Within DFT-PBEsol, LiZr3 in I4/mmm is found to have a density of states within about 0.4 eV of the Fermi level of 1.019 states/eV per atom.
A substitutional antimony impurity at the selenium site (5-fold site) in MnSe in Amm2 (1/12 substitution) was studied in DFT (LDA) (remark: doubtful: it includes the strain energy of another functional's geometry), where its substitution energy equals 1.88 eV.
Within DFT-r2SCAN, the (110) surface plane of Co2ZnSi in Fm-3m (5.9 Å thin film) is found to have a work function of 4.94 eV.
A substitutional platinum impurity at the palladium site (site 4 of 5) in MnPd14Cu in P4/mmm (1/28 substitution) was studied in DFT (LDA), where its density of states within about 0.4 eV of the Fermi level equals 1.414 states/eV per atom, its spin polarisation near the Fermi level equals 5.90 %, its net spin moment of the cell equals 10.63 μB and its largest spin moment on one atom equals 3.955 μB.
A substitutional germanium impurity at the silicon site (site 1 of 2) in TaSiC2 in Cm (1/12 substitution) was studied in DFT-PBEsol, where its density of states within about 0.4 eV of the Fermi level equals 0.320 states/eV per atom.
A substitutional magnesium impurity at the titanium site (site 1 of 3) in Ti5Co3 in P4/mmm (1/20 substitution) was studied in PBEsol+DMFT, where its largest lasting moment of a d shell in the paramagnet equals 0.303 μB and its largest instantaneous moment of a d shell equals 1.655 μB.
Within HISS+SOC, the (110) surface plane of Ge3C2 in Imm2 (11.4 Å thin film) is found to have a calculated smallest direct gap of 0.773 eV.
Within DFT-r2SCAN, the (10-10) surface plane of Mg3PtPd2Ga3 in P-62m (6.0 Å thin film) (remark: doubtful: the k-mesh, or the interpolation on it, may be too coarse) is found to have a work function of 3.94 eV.
Within mBEEF, K2LiSb in Cmcm is found to have a calculated widest gap near the Fermi level of 1.483 eV and a calculated gap between filled and empty levels of 1.483 eV.
The (110) surface plane of Y3Rh2Sn in P4/mmm (9.5 Å thin film) was studied in HISS, where its density of states within about 0.2 eV of the Fermi level equals 0.585 states/eV per atom.
The (110) surface plane of Mn3Ni2 in P4/mmm (7.8 Å thin film) was studied in DFT-HSE06, where its density of states within about 0.2 eV of the Fermi level equals 0.280 states/eV per atom and its largest spin moment on one atom equals 4.424 μB.
Li5AgV2S6Se2 in Cm was studied in DFT-r2SCAN, where its volume equals 26.6 Å³ per atom.
The (010) surface plane of Ti3InN in C2/m (6.2 Å thin film) was studied in DFT-PBEsol, where its work function equals 3.84 eV.
A neutral phosphorus-on-antimony antisite defect in La4SbP2Se in P2/m (32 atoms per supercell) was studied in DFT-PBEsol, where its density of states within about 0.4 eV of the Fermi level equals 0.308 states/eV per atom.
The (10-10) surface plane of AgF in P63/mmc (5.3 Å thin film) was studied in DFT (LDA) (remark: doubtful: it includes the strain energy of another functional's geometry), where its surface energy equals 0.41 J/m².
A neutral titanium vacancy defect in TiVO3 in R3c (40 atoms per supercell) was studied in DFT-r2SCAN, where its mean outward shift of the defect site's first shell of neighbours equals 0.188 Å and its largest shift of a host atom equals 0.217 Å.
Within DFT-r2SCAN, a substitutional gallium impurity at the silicon site in La2Fe2GeSi in P4mm (1/4 substitution) is found to have a substitution energy of 0.99 eV.
K2SBr6 in Fm-3m was studied in PET-MAD-S 1.6+D3(BJ) (machine-learned potential), where its shear modulus (Hill average) equals 8.94 GPa, its Young's modulus (Hill average) equals 23.10 GPa, its elastic constant C11 equals 25.40 GPa, its elastic constant C12 equals 15.02 GPa, its elastic constant C44 equals 12.88 GPa and its highest zone-centre vibration of the computed cell equals 320.6 cm⁻¹.
A neutral calcium-on-tantalum antisite defect in CaTaNO2 in I4/mcm (40-atom cell, chemical potentials of the pure elements) was studied in DFT-HSE06 (remark: doubtful: it includes the strain energy of another functional's geometry), where its defect formation energy equals 8.53 eV.
Measurements on undoped BiTaO4 (P-1) find a band gap of 3.06 eV (powder, UV-vis diffuse reflectance). Mo substituting for Bi (site 2 of 2) in BiTaO4 in P-1 (1 in 4) was studied in HISS (remark: doubtful), where its calculated widest gap near the Fermi level equals 3.003 eV.
A neutral Sr interstitial in SrPt2Zn4 in P42/mnm (28-atom cell, from the pure elements) was studied in DFT-r2SCAN, where its defect formation energy equals 3.62 eV.
Within PET-OMAD-S (machine-learned potential), YSc2Hf3CN5 in Cm is found to have a shear modulus (Hill average) of 161.7 GPa, a Young's modulus (Hill average) of 389.4 GPa, a highest zone-centre vibration of the computed cell of 654.7 cm⁻¹, an energy of mixing from YSc2Hf3N6 and YSc2Hf3C6 in the C2/m structure of -55.72 meV/atom, a Poisson's ratio (Hill average) of 0.204 and a longitudinal speed of sound in a polycrystal of 6.858 km/s.
Within DFT-PBEsol, the (10-10) surface of Sc6RuGe2 in P-62m (18.7 Å film) is found to have a work function of 3.10 eV.
Within DFT-HSE06, SrY4Rh5 in P4/mmm (remark: doubtful: it includes the strain energy of another functional's geometry) is found to have an energy of formation of -0.88 eV per atom.